CsNa2As in Pmmn, #59 | MACE-MPA-0 (machine-learned potential) | bulk modulus: 14 GPa
Zr3TiSb4 in P3m1 | PBEsol+DMFT | largest local d moment surviving at long times in the paramagnet: 0.242 Bohr magnetons | largest instantaneous d-shell moment m_inst: 1.687 Bohr magnetons | m*/m_band: 1.119
Co2PdPtMn8 in C2/m, on the lattice of Co2PdPtNi8 | PBEsol (remark: doubtful) | average nearest-neighbor distance ⟨d_NN⟩: 2.494 Å | avg. NN distance at the Mn site (12 neighbors): 2.509 Å
MgBeZn4S6 in Cm, +1% uniaxial strain along [100] | GW (G0W0 from HSE06) | calculated minimum direct band gap: 4.474 eV
BaCaRuGaO6 in F-43m | HSE06 (remark: not the ground state) | mean atomic volume: 12.0 Å3/atom
BaZrS4 in C2/c | SevenNet-l3i5 (machine-learned potential) (remark: without LO-TO splitting) | ω_max(Γ): 504 1/cm
Mn3Fe3Co2Ni2 in P4mm | MEAM (force field) | bulk modulus: 174 GPa
In3As2Sb in Immm | r2SCAN | longest As–X distance (X = first-shell neighbor): 2.935 Å
Ba5Bi2OSe in P4/mmm, #123 | r2SCAN | elastic Debye temperature θ_D: 186.4 K
La2Pd4P3 in I-4m2, #119 | PBEsol | bulk modulus: 138 GPa
LaCo2As2 in I4/mmm, #139 | r2SCAN | mean atomic volume: 17.3 Å3/atom [measured: volume = 17.21 Å³/atom (298 K, diffraction)]
In7Te10 in R32, #155, pressure: 3 GPa | PBEsol | mean atomic volume: 31.8 Å3/atom [measured: In7Te10 (R32) at ambient pressure: volume = 35.52 Å³/atom (diffraction)]
Sn4B2TeSe in P-6m2, on the lattice of Sn4C2TeSe | HSE06 | density of states N(E) averaged over approximately E_F ± 0.2 eV: 0.299 states/eV per atom
AgHgSI in Pmma, #51, +0.8% (001) biaxial strain | PET-OMat-S (machine-learned potential) | mean atomic volume: 31.1 Å3/atom [measured: unstrained AgHgSI (Pmma): volume = 29.06 Å³/atom (diffraction)]
CaFeSn2 in Cmcm, #63 | PBEsol | calculated band gap: 0.00 eV
Sc5In2N7 in C2/m, #12, ordered, space group C2/m, 48% unlike pairs | PET-OMAD-S (machine-learned potential) | formation enthalpy: -1.42 eV atom⁻¹
ordered Mg1.5Zn0.5PbS2Se in P1, #1, -1.5% (001) biaxial strain | HSE06 | calculated minimum direct band gap: 2.648 eV | strain energy per atom: 1.841 meV/atom | mean in-plane stress σ_∥ (positive = tensile): -0.700 GPa
AlMoIrRh in Pmmm, #47 | HSE06 | density of states N(E) averaged over approximately E_F ± 0.2 eV: 0.682 states/eV per atom | mean magnitude of the group velocity on the Fermi surface: 4.224 10⁵ m/s | Hill-averaged shear modulus G_H: 53.17 GPa | Young's modulus (Voigt–Reuss–Hill average): 149.5 GPa | Hill-averaged Poisson ratio: 0.406 | longitudinal sound velocity v_l (polycrystalline): 5.243 km s⁻¹
Cu2Sn3ZnO6 in P4mm, #99, lattice fixed to that of Cd2Sn3ZnO6 | LDA | density of states N(E) averaged over approximately E_F ± 0.4 eV: 0.370 states/eV per atom
FeCoSi in P63/mmc | r2SCAN | density of states N(E) averaged over approximately E_F ± 0.2 eV: 0.678 states/eV per atom | spin polarisation in the vicinity of the Fermi level: -45.62 % | largest atomic spin magnetic moment: 2.660 Bohr magnetons
aluminum antimonide in Pa-3, #205 | r2SCAN | mean atomic volume: 27.1 Å3/atom [measured: AlSb (F-43m): volume = 28.86 Å³/atom (diffraction)]
TaWIr3Co3 in Amm2, #38 | r2SCAN | density of states N(E) averaged over approximately E_F ± 0.2 eV: 0.352 states/eV per atom | spin polarisation in the vicinity of the Fermi level: -11.43 % | largest atomic spin magnetic moment: 1.300 Bohr magnetons
UAg2Ge2 in I4/mmm, #139 | PBEsol | total magnetic moment per atom: 0.54 Bohr magnetons per atom
Fe3In in P63/mmc, #194, ↑↑↓ | rev-vdW-DF2 | calculated band gap: 0.00 eV